Computed values

[r2SCAN+rVV10] leiteite ZnAs2O4: shear elastic modulus = 22.0 GPa, elastic modulus (E) = 55.7 GPa, Poisson's ratio = 0.27, calculated density = 4.70 g/cm³, B = 39.2 GPa, universal anisotropic index = 0.70; vs observed: density = 4.62 g/cm³ (leiteite, single crystal)
[r2SCAN+rVV10] Ni2AsTe2 (P6_3/mmc, no. 194): shear elastic modulus = 14.8 GPa, elastic modulus (E) = 39.8 GPa, Poisson's ratio = 0.34, calculated density = 7.47 g/cm³, B = 24.8 GPa, universal anisotropic index = 3.1
[r2SCAN+rVV10] BeTe (R-3m, no. 166): shear elastic modulus = 18.6 GPa, elastic modulus (E) = 46.0 GPa, Poisson's ratio = 0.24, calculated density = 4.82 g/cm³, B = 22.4 GPa, universal anisotropic index = 6.2; vs observed: BeTe (zinc blende (B3), F-43m): bulk modulus = 66.8 GPa (powder, 300 K); BeTe (zincblende, F-43m): density = 5.1 g/cm³
[r2SCAN] HfCuIn2 (P4/mmm, no. 123): shear elastic modulus = 56.8 GPa, elastic modulus (E) = 145 GPa, Poisson's ratio = 0.27, calculated density = 10.3 g/cm³, B = 106 GPa, universal anisotropic index = 0.15
[r2SCAN] Sc3Pd2CuIn3 (P-62m, no. 189): shear elastic modulus = 47.9 GPa, elastic modulus (E) = 125 GPa, Poisson's ratio = 0.30, calculated density = 7.38 g/cm³, B = 102 GPa, universal anisotropic index = 0.38
[r2SCAN] RhSnRuO6 (P4_2nm, no. 102): shear elastic modulus = 101 GPa, elastic modulus (E) = 266 GPa, Poisson's ratio = 0.32, calculated density = 7.00 g/cm³, B = 237 GPa, universal anisotropic index = 1.9
[r2SCAN] CaY2HfO6 (R3, no. 146): shear elastic modulus = 66.4 GPa, elastic modulus (E) = 172 GPa, Poisson's ratio = 0.30, calculated density = 5.86 g/cm³, B = 138 GPa, universal anisotropic index = 0.25
[r2SCAN+rVV10] C12H14BrCuN2 (P-1, no. 2): shear elastic modulus = 4.9 GPa, elastic modulus (E) = 13.2 GPa, Poisson's ratio = 0.34, calculated density = 1.87 g/cm³, B = 11.5 GPa, universal anisotropic index = 5.6
[r2SCAN] Ti2Co3Al (Cmmm, no. 65): shear elastic modulus = 108 GPa, elastic modulus (E) = 267 GPa, Poisson's ratio = 0.24, calculated density = 6.53 g/cm³, B = 172 GPa, universal anisotropic index = 0.04
[r2SCAN+rVV10] Bi3Sb2Te2 (C2/m): shear elastic modulus = 12.7 GPa, elastic modulus (E) = 34.4 GPa, Poisson's ratio = 0.35, calculated density = 7.68 g/cm³, B = 38.7 GPa, universal anisotropic index = 2.0
[r2SCAN] ScMgRh2 (Fm-3m, no. 225): shear elastic modulus = 65.5 GPa, elastic modulus (E) = 170 GPa, Poisson's ratio = 0.30, calculated density = 7.32 g/cm³, B = 141 GPa, universal anisotropic index = 0.00
[r2SCAN] MnScSe3 (R-3, no. 148): shear elastic modulus = 24.3 GPa, elastic modulus (E) = 64.8 GPa, Poisson's ratio = 0.34, calculated density = 4.94 g/cm³, B = 65.8 GPa, universal anisotropic index = 0.33